Simulation summary

Crystal & Space group & Case & experimental value & Method & Remark & Result \\
\hline
tetragonal KTlTeI$_{6}$ & P4$_{2}$/mmc & 3 GPa & - & DFT (LDA) & - & theoretical band-gap energy 0.52 eV \\
orthorhombic Fe$_{2}$PdPt$_{3}$Ni$_{2}$ & Cmmm & - & - & DFT-PBEsol & - & density of electronic states g(E) within roughly 0.2 eV on either side of the Fermi level 0.912 states/eV per atom; spin polarization ratio near the Fermi energy -53.65 %; largest local magnetic moment (spin contribution) 3.108 μB \\
LaYO3 & P3m1 & - & - & WC & - & enthalpy of formation -3.71 eV/atom \\
Ba2ZrSnO6 & P4/mmm & - & - & DFT-PBE & - & enthalpy of formation -2.74 eV/atom \\
cubic Ge$_{2}$SnZrO$_{6}$ & Fm$\bar{3}$m & - & - & HSE06@PBE & - & theoretical band-gap energy 3.01 eV \\
monoclinic Sb$_{4}$Se$_{3}$Te$_{3}$ & C2/m & - & - & r²SCAN+rVV10 & doubtful: it includes the strain energy of another functional's geometry & enthalpy of formation -0.18 eV/atom \\
trigonal In$_{3}$PSb$_{2}$ & P3m1 & - & - & DFT-PBEsol & - & volume 31.4 A^3/atom \\
LiInSe2 & P3m1 & - & LiInSe2 (Pna21): Debye temperature = 265 K (calorimetric, adiabatic microcalorimetry from 2 K) & PET-MAD-S 1.6 (machine-learned potential) & - & C44 9.35 GPa; VRH Poisson's ratio 0.310; longitudinal sound velocity v$_{l}$ (polycrystalline) 3.309 km s⁻¹; polycrystalline transverse sound velocity 1.734 km s⁻¹; Debye temperature from elastic constants 194.3 K \\
orthorhombic bismuth selenide iodide & Pnma & - & volume = 32.34 Å³/atom (293 K, diffraction) & PBE+D3(BJ) & - & volume 32.0 A^3/atom \\
hexagonal close-packed aluminium & - & (0001) biaxial strain, ε$_{∥}$ = +1%, ε$_{⊥}$ = 0 & - & EAM (force field) & - & lowest zone-center optical phonon frequency (negative if imaginary) 115.3 cm-1 \\
rhombohedral In$_{3}$Al$_{4}$P$_{3}$As$_{4}$ & R3m & 4.5 GPa & - & GFN1-xTB (tight binding) & - & volume 22.1 A^3/atom \\
Pb2CuTeO6 & I4/m & -1% biaxial strain in the (001) plane & - & r²SCAN+rVV10 & - & volume 12.7 A^3/atom \\
orthorhombic HfTi$_{3}$C$_{2}$N$_{2}$ & Pmm2 & [010] axis strained uniaxially by +1.5% & - & PET-OMAD-S (machine-learned potential) & - & strain energy 3.646 meV per atom; stress along the uniaxial loading direction (positive for tension) 7.427 GPa \\
BaPbSn2O6 & Amm2 & - & - & MACE-MPA-0 (machine-learned potential) & without LO-TO splitting & highest phonon wavenumber at q = 0 (without LO–TO splitting) 631 cm-1 \\
orthorhombic GeSiO$_{4}$ & Cmmm & [100] axis strained uniaxially by +0.75% & - & DFT-PBEsol & without LO-TO splitting & highest phonon wavenumber at q = 0 (without LO–TO splitting) 865 cm-1 \\
rhombohedral SnSi$_{4}$C$_{3}$Ge$_{2}$ & R3m & 4.5 GPa & - & GFN1-xTB (tight binding) & - & volume 15.3 A^3/atom \\
double perovskite Ba$_{2}$ScNbO$_{6}$ & Fm$\bar{3}$m & - & - & DFT-PBE & - & enthalpy of formation -3.13 eV/atom \\
orthorhombic In$_{6}$GaPAs$_{6}$ & Imm2 & - & - & SevenNet-0+D3(BJ) (machine-learned potential) & - & lowest zone-center optical phonon frequency (negative if imaginary) 29.15 cm-1 \\
diantimony trisulfide & - & nanosheet, uniaxial strain ε$_{xx}$ = +1.2%, x ∥ shortest lattice vector & - & DFT (LDA) & - & EA 5.24 eV \\
hexagonal LiAg$_{2}$ & P$\bar{6}$2m & - & - & RPBE & - & enthalpy of formation -0.17 eV/atom \\
WMoSe2Te2 & P3m1 & -1.6% uniaxial strain along [1-100] & - & PBE+D3(BJ) & - & average transverse strain 0.286 % \\
trigonal Al$_{3}$P$_{2}$As & P3m1 & - & - & revPBE+D3(BJ) & - & lowest zone-center optical phonon frequency (negative if imaginary) 74.76 cm-1 \\
wurtzite zinc monoxide & P6$_{3}$mc & +3% biaxial strain parallel to (0001) & unstrained ZnO (wurtzite, P63mc): band gap = 3.37 eV (bulk) & BLYP & - & theoretical E$_{g}$ (direct) 0.804 eV \\
rutile (titanium(IV) oxide) & - & - & formation enthalpy = -945 kJ/mol (rutile, 298.15 K) & DFT-PBEsol & - & enthalpy of formation -3.14 eV/atom \\